Computed values

crystal & symmetry & system & method & remark & result & measured \\
\hline
MoW$_2$ZrC$_4$ & C2/m & - & PBEsol & - & ΔH$_f$ -0.18 eV atom⁻¹ & - \\
Sc2AlB2N5 & R3m & at 1.5 GPa & optB88-vdW & - & density of states N(E) averaged over approximately E$_F$ ± 0.2 eV 0.430 states/eV per atom & - \\
carbon disulfide (CS$_2$) & Cmce & - & HSE06+D3 & - & calculated bandgap 4.27 eV & - \\
VTaP$_2$O$_{10}$ & P4mm & at 2 GPa & r²SCAN & - & median photon energy of the optical transitions 6.668 eV & - \\
Hf$_4$Se & Pm$\bar{3}$m & - & PBEsol & - & ΔH$_f$ 0.04 eV atom⁻¹ & - \\
Zn$_6$CdS$_7$ & R3m & - & r²SCAN & - & volume per atom 20.3 Å^3/atom & - \\
sylvite (potassium chloride) & - & - & vdW-DF2 & - & volume per atom 31.6 Å^3/atom & volume 30.94 Å³/atom (diffraction) \\
manganese disulfide (MnS$_2$) & P6$_3$mc & - & LDA & - & volume per atom 15.4 Å^3/atom & MnS2 (Pa-3): volume 18.76 Å³/atom (diffraction) \\
Sn$_2$BiScPb$_2$O$_9$ & Cmmm & - & MACE-MPA-0 (machine-learned potential) & - & lowest optical phonon frequency at Γ (imaginary shown as negative) -172.7 cm⁻¹ & - \\
In$_3$Co$_3$Pd$_2$ & P$\bar{6}$2m & - & r²SCAN & - & net magnetic moment μ 0.65 μB/atom & - \\
Rb2LaLuTe4 & P2/m & - & vdW-DF-cx & doubtful & conduction-band effective mass 0.44 m_0 & - \\
Pd3ZnO6 & Cmmm & -1.5% uniaxial strain along [010] & PET-OMAD-S (machine-learned potential) & - & volume per atom 10.8 Å^3/atom & - \\
T-phase bismuth ferrite & - & +1.5% uniaxial strain along [100] & r2SCAN+rVV10 & - & c-axis lattice parameter 4.662 Å; volumetric mass density 7.999 g/cm^3; mean nearest-neighbor separation 1.984 Å; shortest Fe–neighbor distance in the first coordination shell 1.833 Å; maximum distance from Fe to its first-shell neighbors 1.988 Å; strain averaged over the two transverse directions -0.573 % & unstrained BiFeO3 (rhombohedral R3c): density 8.33 g/cm³ (powder, X-ray density, XRD Rietveld) \\
MgPb$_3$Se$_4$ & R$\bar{3}$m & -1.5% uniaxial strain along [1-100] & r²SCAN & - & strain averaged over the two transverse directions 0.477 % & - \\
AlV$_2$B$_2$ & Cmmm & - & v2-sregTM & - & density of states N(E) averaged over approximately E$_F$ ± 0.2 eV 0.647 states/eV per atom; spin polarization around the Fermi energy 2.34 %; maximum local spin moment 0.712 μB & - \\
Ti4AgAl5 & P4/mmm & +0.8% uniaxial strain along [001] & PBEsol & - & volume per atom 15.8 Å^3/atom & - \\